{"formula": "ordered Sn0.5Ge0.5O2", "sg": "P-421m", "case": "(100) surface, d_slab = 6.9 Å", "xc": "PBE0@PBE", "calculated min. direct gap [eV]": 4.131}
{"formula": "InGaSe2", "sg": "P3m1", "case": "sheet, 1 layer", "xc": "PBE0@PBE", "calculated min. direct gap [eV]": 3.123}
{"formula": "3R-MoTe2", "case": "free-standing 2D crystal, number of layers: 2", "xc": "HSE06@PBE", "calculated min. direct gap [eV]": 1.506, "measured": "MoTe2 (P63/mmc): smallest direct gap = 1.06 eV (roughly, as the A exciton's energy, at an unstated temperature, by spectroscopic ellipsometry, on exfoliated multilayer flakes)"}
{"formula": "kawazulite (Bi2SeTe2)", "case": "free-standing 2D crystal, number of layers: 2", "xc": "r2SCAN meta-GGA", "calculated min. direct gap [eV]": 0.847, "measured": "Bi2SeTe2 (R-3m): band gap = 0.3 eV (n-type)"}
{"formula": "ordered In0.5Al0.5P", "sg": "P-4m2", "case": "(100) surface, d_slab = 14.0 Å", "xc": "r2SCAN meta-GGA", "calculated min. direct gap [eV]": 1.755, "measured": "In0.5Al0.5P (alloy, F-43m): smallest direct gap = 2.61 eV (film, 6e+17 carriers per cm³, p-type cladding layer in laser structure, photoreflectance)"}
{"formula": "tetragonal SiS2", "sg": "I-42d", "case": "(110) surface, d_slab = 11.4 Å", "xc": "PBE0@PBE", "calculated min. direct gap [eV]": 4.307}
{"formula": "CdS", "case": "(11-20)-cut slab, ~8 Å thick", "xc": "HSE03", "calculated min. direct gap [eV]": 2.725}
{"formula": "ordered Cd0.5Zn0.5Se", "sg": "P3m1", "case": "(11-20) surface, d_slab = 6.3 Å", "xc": "GLLB-SC", "calculated min. direct gap [eV]": 3.361, "measured": "bulk Cd0.5Zn0.5Se (alloy, F-43m): band gap = 2.1 eV (experimental value quoted from Adachi's 2009 compilation)"}
{"formula": "In2S3", "sg": "R-3c", "case": "(10-11) surface, 5.5 Å film", "xc": "HSE06@PBE", "calculated min. direct gap [eV]": 2.384, "measured": "bulk In2S3 (β, tetragonal, spinel type, I41/amd): smallest direct gap = 2.03 eV"}
{"formula": "TlGaGe2Te2", "sg": "R3m", "case": "free-standing 2D crystal, 1L", "xc": "HSE03", "calculated min. direct gap [eV]": 0.195}
{"formula": "Janus SnSSe", "sg": "P3m1", "case": "free-standing 2D crystal, number of layers: 2", "xc": "LDA (VWN)", "calculated min. direct gap [eV]": 1.056}
{"formula": "ordered Zr0.5Ti0.5O2", "sg": "P21/m", "xc": "DFT (PBEsol)", "calculated min. direct gap [eV]": 3.515, "measured": "Zr0.5Ti0.5O2 (alloy, Pbcn): band gap = 3.65 eV (diffuse reflectance at room temperature)"}
{"formula": "HfSiO4", "sg": "F-43m", "case": "(110) surface, 11.7 Å film", "xc": "r2SCAN meta-GGA", "calculated min. direct gap [eV]": 1.154}
{"formula": "ZrSSe", "sg": "R3m", "case": "sheet, 2 layers", "xc": "r²SCAN+rVV10", "calculated min. direct gap [eV]": 1.161}
{"formula": "Sc2GaN3", "sg": "Immm", "xc": "r2SCAN meta-GGA", "calculated min. direct gap [eV]": 2.146}
{"formula": "PbSe", "sg": "Cmcm", "xc": "PBE0@PBE", "calculated min. direct gap [eV]": 1.716, "measured": "PbSe (rocksalt, Fm-3m): smallest direct gap = 0.29 eV (300 K)"}
{"formula": "Pb2SnSe2Te", "sg": "Imm2", "xc": "AM05", "remark": "doubtful: the gap is so narrow that the bands may be crossed or inverted", "calculated min. direct gap [eV]": 0.037}
{"formula": "ordered MoSSe0.5Te0.5", "sg": "Pm", "xc": "HSE06@PBE", "calculated min. direct gap [eV]": 1.537}
{"formula": "tetragonal ZrO2", "case": "(100) surface, d_slab = 21.7 Å", "xc": "DFT (PBE)", "calculated min. direct gap [eV]": 3.594, "measured": "ZrO2 (tetragonal, P42/nmc): smallest direct gap = 5.87 eV (film, nanostructure, 5 nm layers in Al2O3 nanolaminate, Al2O3 absorption subtracted, optical transmission and reflection)"}
{"formula": "Si2N2O", "sg": "Cmc21", "case": "(110) surface, 18.8 Å film", "xc": "DFT (PBE)", "calculated min. direct gap [eV]": 4.053}
{"formula": "3R-MoS2", "sg": "R3m", "case": "sheet, 1 layer", "xc": "PBE+D3(BJ)", "calculated min. direct gap [eV]": 1.766}
{"formula": "NaGeI3", "sg": "P21/m", "case": "free-standing 2D crystal, 1L", "xc": "PBE+D3(BJ)", "calculated min. direct gap [eV]": 2.893}
{"formula": "ordered AlAs0.5Sb0.5", "sg": "R3m", "case": "(11-20) surface, d_slab = 4.2 Å", "xc": "r²SCAN+rVV10", "calculated min. direct gap [eV]": 2.168}
{"formula": "β-GaS", "case": "free-standing 2D crystal, number of layers: 4", "xc": "DFT-LDA", "calculated min. direct gap [eV]": 1.603, "measured": "bulk GaS (P63/mmc): smallest direct gap = 2.8 eV (298 K, approximate one-photon absorption edge)"}